First-principles data

Within PET-MAD-S 1.6 (machine-learned potential), C1 N2 Nb2 Ta1 (P-6m2, No. 187) is found to have a G<sub>VRH</sub> of 196.7 GPa, a Hill-averaged Young's modulus of 473.5 GPa, a c<sub>11</sub> of 525.7 GPa, a c<sub>12</sub> of 140.3 GPa, a c<sub>13</sub> of 91.65 GPa and a c<sub>33</sub> of 711.1 GPa.
Experimentally, unstrained GaAs (F-43m) has a shear modulus of 46.6 GPa and a Young's modulus of 117 GPa. Experimentally, unstrained GaAs (sphalerite, F-43m) has a Poisson's ratio of 0.29. zinc-blende GaAs (F-43m) (-1.2% uniaxial strain along [110]) was studied in DFT-PBEsol, where its G<sub>VRH</sub> equals 43.21 GPa, its Hill-averaged Young's modulus equals 108.0 GPa, its E<sub>strain</sub> equals 1.283 meV per atom, its σ (uniaxial, tension positive) equals -1.406 GPa and its Poisson's ratio from the Hill-averaged bulk and shear moduli equals 0.250.
Within SevenNet-0 (machine-learned potential), C1 Hf1 N1 Zr1 (P4/mmm, No. 123) is found to have a G<sub>VRH</sub> of 128.0 GPa, a Hill-averaged Young's modulus of 328.2 GPa, a c<sub>11</sub> of 409.9 GPa, a c<sub>12</sub> of 206.6 GPa, a c<sub>13</sub> of 131.4 GPa and a c<sub>33</sub> of 506.1 GPa.
Measurements on ZrNiSn (F-43m) find a shear modulus of 75.1 GPa (half-Heusler, isotropic polycrystal, printed as c44, RUS) and a Young's modulus of 214 GPa (half-Heusler, polycrystal, RUS). zirconium nickel stannide half-Heusler was studied in DFT-PBEsol, where its G<sub>VRH</sub> equals 79.61 GPa, its Hill-averaged Young's modulus equals 199.5 GPa, its c<sub>11</sub> equals 258.1 GPa, its c<sub>12</sub> equals 72.99 GPa, its c<sub>44</sub> equals 71.96 GPa and its maximum zone-centre vibrational frequency of the computational cell equals 233.2 cm-1.
Within PET-OMAD-S (machine-learned potential), B3 In1 N4 (P-43m, No. 215) is found to have a G<sub>VRH</sub> of 156.6 GPa, a Hill-averaged Young's modulus of 393.5 GPa, a maximum zone-centre vibrational frequency of the computational cell of 991.9 cm-1, an alloy formation enthalpy from the F-43m parent compounds BN and InN of 700.6 meV per atom, a Poisson's ratio from the Hill-averaged bulk and shear moduli of 0.257 and a Vickers hardness predicted by an empirical model of 23.64 GPa.
When TiFe (Pm-3m) is measured, the C11 is 310 GPa (B2 (CsCl type), ultrasonic resonance and velocity), the C12 is 86 GPa (B2 (CsCl type), ultrasonic resonance and velocity) and the C44 is 74.9 GPa (B2 (CsCl type), ultrasonic resonance and velocity). TiFe (Pm-3m) was studied in PET-OMAD-S (machine-learned potential), where its G<sub>VRH</sub> equals 88.77 GPa, its Hill-averaged Young's modulus equals 229.7 GPa, its c<sub>11</sub> equals 341.5 GPa, its c<sub>12</sub> equals 107.7 GPa, its c<sub>44</sub> equals 73.76 GPa and its maximum zone-centre vibrational frequency of the computational cell equals 301.7 cm-1.
La1 Ni2 Si2 (I4/mmm, No. 139) was studied in PET-OMAD-S (machine-learned potential), where its G<sub>VRH</sub> equals 58.04 GPa, its Hill-averaged Young's modulus equals 149.6 GPa, its c<sub>11</sub> equals 205.2 GPa, its c<sub>12</sub> equals 74.71 GPa, its c<sub>13</sub> equals 89.69 GPa and its c<sub>33</sub> equals 150.6 GPa.
Ca1 Ge1 Mg1 (F-43m, No. 216) was studied in PET-OMAD-S (machine-learned potential), where its G<sub>VRH</sub> equals 26.64 GPa, its Hill-averaged Young's modulus equals 66.93 GPa, its maximum zone-centre vibrational frequency of the computational cell equals 264.1 cm-1, its alloy formation enthalpy from the Fm-3m parent compounds Mg<sub>2</sub>Ge and Ca<sub>2</sub>Ge equals -66.37 meV per atom, its Poisson's ratio from the Hill-averaged bulk and shear moduli equals 0.256 and its polycrystalline longitudinal sound velocity equals 5.202 km s⁻¹.
niccolite (nickel monoarsenide) was studied in PET-OMAD-S (machine-learned potential), where its G<sub>VRH</sub> equals 42.76 GPa, its Hill-averaged Young's modulus equals 116.6 GPa, its c<sub>11</sub> equals 190.1 GPa, its c<sub>12</sub> equals 126.0 GPa, its c<sub>13</sub> equals 110.9 GPa and its c<sub>33</sub> equals 211.5 GPa.
InAlN2 (R-3m) was studied in DFT-PBEsol, where its G<sub>VRH</sub> equals 136.1 GPa, its Hill-averaged Young's modulus equals 337.0 GPa, its c<sub>11</sub> equals 412.5 GPa, its c<sub>12</sub> equals 131.1 GPa and its c<sub>13</sub> equals 93.11 GPa.
Ga3P2Sb (P3m1) was studied in DFT-PBEsol, where its G<sub>VRH</sub> equals 40.39 GPa, its Hill-averaged Young's modulus equals 101.4 GPa, its c<sub>11</sub> equals 126.3 GPa, its c<sub>12</sub> equals 42.93 GPa, its c<sub>13</sub> equals 34.16 GPa and its c<sub>33</sub> equals 145.9 GPa.
Within PET-OMAD-S (machine-learned potential), Cd2 Sb2 Sr1 (P-3m1, No. 164) is found to have a G<sub>VRH</sub> of 16.19 GPa, a Hill-averaged Young's modulus of 42.92 GPa, a c<sub>11</sub> of 77.97 GPa, a c<sub>12</sub> of 29.09 GPa, a c<sub>13</sub> of 24.93 GPa and a c<sub>33</sub> of 59.33 GPa.
GeSiC2 (P-4m2) (+2% biaxial strain in the (100) plane) was studied in DFT-PBEsol, where its G<sub>VRH</sub> equals 160.7 GPa, its Hill-averaged Young's modulus equals 370.0 GPa, its E<sub>strain</sub> equals 13.23 meV per atom, its mean biaxial stress (tension positive) equals 9.510 GPa and its Poisson's ratio from the Hill-averaged bulk and shear moduli equals 0.151.
In experiments on MgSiO3 (R-3), the shear modulus is 132 GPa (ilmenite structure, 298 K, isotropic average), the C11 is 472 GPa (ilmenite structure, 298 K), the C12 is 153 GPa (single crystal, Brillouin spectroscopy at room conditions), the C13 is 70 GPa (ilmenite structure, 298 K) and the C33 is 368 GPa (single crystal, Brillouin spectroscopy at room conditions). In experiments on MgSiO3 (phase not stated), the Young's modulus is 90 GPa (ceramic). Within DFT-PBEsol, akimotoite (magnesium metasilicate) is found to have a G<sub>VRH</sub> of 125.8 GPa, a Hill-averaged Young's modulus of 312.5 GPa, a c<sub>11</sub> of 438.4 GPa, a c<sub>12</sub> of 147.2 GPa, a c<sub>13</sub> of 80.20 GPa and a c<sub>33</sub> of 352.2 GPa.
When BaF2 (Fm-3m) is measured, the shear modulus is 25.5 GPa (298 K, ultrasonic pulse superposition), the Young's modulus is 65.6 GPa, the C11 is 93.96 GPa (cubic, single crystal, 195 K), the C12 is 42 GPa (300 K) and the C44 is 25.4 GPa (single crystal, 300 K, adiabatic). cubic barium difluoride (Fm-3m, No. 225) was studied in DFT-PBEsol, where its G<sub>VRH</sub> equals 26.05 GPa, its Hill-averaged Young's modulus equals 68.63 GPa, its c<sub>11</sub> equals 96.83 GPa, its c<sub>12</sub> equals 45.42 GPa, its c<sub>44</sub> equals 26.29 GPa and its maximum zone-centre vibrational frequency of the computational cell equals 318.9 cm-1.
lead dibromide (Fm-3m, No. 225) was studied in DFT-PBEsol, where its G<sub>VRH</sub> equals 10.37 GPa, its Hill-averaged Young's modulus equals 28.47 GPa, its c<sub>11</sub> equals 67.53 GPa, its c<sub>12</sub> equals 22.34 GPa and its c<sub>44</sub> equals 5.78 GPa.